At the G0W0@r2SCAN level, Sr5Ta4O15 (P-3m1, #164) shows a minimum direct gap from r²SCAN-based G₀W₀ of 5.29 eV and a ΔEg (direct minus fundamental, G0W0 from r²SCAN) of 0.05 eV. Experimentally, Sr5Ta4O15 (P-3m1) has a band gap of 4.51 eV (powder, optical absorption).
At the r2SCAN+rVV10 level, Hg3BeTe4 (P-43m, #215) shows a calculated bandgap of 0.52 eV.
According to r2SCAN, CuHg2AlS4 (I-4, #82) has a heat of formation of -0.59 eV per atom.
At the r2SCAN level, inverse Heusler Mn2RuSi (F-43m, #216) shows a heat of formation of -0.37 eV per atom.
According to r2SCAN, CaAl2As2O7 (R32, #155) has a heat of formation of -2.50 eV per atom.
At the r2SCAN level, the (01-12) surface plane of Li2HfTeO6 (R3, #146) shows a surface energy σ of 1.50 J m-2.
According to BEEF-vdW against the same structure relaxed again, MgS (F-43m, #216) (compare: structure) has a BEEF-vdW excess energy over the more stable structure reported for the trial of -9 meV atom⁻¹.
At the r2SCAN level, the (151) surface plane of FePd4Pt5 (Cmmm, #65) shows a surface energy σ of 1.68 J m-2.